First-principles data

Bi1 Sb1 Te3 in P2/m, 2D slab, 2-layer-thick film by r2SCAN+D4 => ionization potential 4.87 eV
B4 Cr1(010) surface in Pnnm, d_slab = 10.9 Å by r2SCAN => surface energy σ 4.24 J m-2
Cd1 Hg1 S1 Te1(11-20) surface in P3m1, d_slab = 8.9 Å by PBEsol => ionization potential 5.32 eV
Cd1 Mn2 S4 in Fd-3m by PBE (remark: not the ground state) => total magnetic moment per atom 1.14 μB/atom
CsMnSb in P4/nmm, neutral B interstitial, 24-atom cell, from the pure elements by PBEsol => E_form 1.36 eV
InAl2N3 in Cmc21, (110) surface, 9.8 Å film by PW91 => CBM depth below vacuum 3.59 eV
Nb1 Se2 in P6_3/mmc, 2D slab, 5-layer-thick film by PBE+D3(BJ) => average nearest-neighbor distance 2.591 angstrom, vertical height h between the lowest and highest atoms 27.86 angstrom, average layer spacing d_avg 6.118 angstrom
Ti1 W2(100) surface in C2/m, d_slab = 15.7 Å by PET-MAD-S 1.6 (machine-learned potential) => surface energy σ 3.31 J m-2
Ga2TeSe in P63mc by revTPSS => theoretical lowest direct band-gap energy E_dir 0.678 eV; vs experimental value: GaTe0.5Se0.5 (alloy, monoclinic, C2/m): band gap = 1.8 eV (nanostructure, photoluminescence)
InAlO3 in R32 by PBE => static dielectric constant κ 14.0
Cd5 S2 Te8 Zn5 in P1, Zn_i^{×} defect, 40-site supercell, all Δμ = 0 relative to the elemental phases by PET-OMAD-S (machine-learned potential) => E_form 1.20 eV
Mo1 N1(11-20) surface in P6_3/mmc, d_slab = 4.2 Å by r2SCAN => vacuum work function 4.03 eV; vs experimental value: Mo1 N1 (phase not stated): work function = 5.33 eV (capacitor top electrode material)
Al2 Cu1 Ni1(110) surface in P4/mmm, d_slab = 6.2 Å by MACE-MPA-0 (machine-learned potential) => surface energy σ 1.23 J m-2
Ga1 Mn1 Ni2(100) surface in I4/mmm, d_slab = 5.6 Å by vdW-DF-C09 => electronic density of states near the Fermi level (within about 0.2 eV) 0.690 states/eV per atom, spin polarisation near the Fermi level -31.10 %, maximum local spin moment 3.930 μB
γ-CuTi-type TiAg, Au_Ag defect, substituted fraction x = 1/16 by LAK => electronic density of states near the Fermi level (within about 0.4 eV) 0.488 states/eV per atom
Br6 Sn1 Zn1 in R3 by PET-OMAD-S+D3(BJ) (machine-learned potential) => bulk elastic modulus 19 GPa